Simulation summary

At the r²SCAN level, cubic double perovskite Ba₂MgWO₆ shows a volume of 13 Å³ per atom. As measured, Ba2MgWO6 (Fm-3m) has a volume of 13.35 Å³/atom (diffraction).

According to PBEsol, the silicon (001) surface after addition of 1 B and 2 Ga (geometry 55609a) has an energy from the start of 0.23 eV.